We ran PBEsol on monoclinic Br₄PdPt (Pc, no. 7) and found that its modulus of rigidity (Hill average) is 6.88 GPa, its Hill Young's modulus E_H is 17.03 GPa, its ν_VRH is 0.238, its longitudinal wave speed c_L in a polycrystal is 1.768 km/s and its polycrystalline shear wave velocity is 1.036 km/s.
We ran PBEsol on cubic SrTiO3 (Pm-3m) and found that its modulus of rigidity (Hill average) is 117.7 GPa, its Hill Young's modulus E_H is 291.5 GPa, its elastic stiffness c11 is 349.6 GPa, its elastic stiffness c12 is 103.4 GPa and its elastic stiffness c44 is 114.3 GPa. Experiment gives SrTiO3 (Pm-3m) a shear modulus of 116.78 GPa (perovskite, 298 K, Hill average of single-crystal elastic constants, ultrasonic pulse), a Young's modulus of 267 GPa, a C11 of 315.6 GPa (single crystal, 300 K), a C12 of 100.64 GPa (cubic, single crystal, 298 K) and a C44 of 123.6 GPa (single crystal, 293 K, ultrasonic).
When monoclinic HfN₈Nb₇ (P2/m, no. 10) is calculated with PET-OMat-S (machine-learned potential), the modulus of rigidity (Hill average) is 94.97 GPa and the Hill Young's modulus E_H is 255.8 GPa.
We ran PET-OMat-S (machine-learned potential) on trigonal AsGa₃PSb (P3m1, no. 156) (cell parameters taken from In₃PAsSb) and found that its modulus of rigidity (Hill average) is 23.74 GPa, its Hill Young's modulus E_H is 47.08 GPa, its elastic stiffness c11 is 47.61 GPa, its elastic stiffness c12 is 1.30 GPa, its elastic stiffness c13 is -2.38 GPa and its elastic stiffness c33 is 50.64 GPa.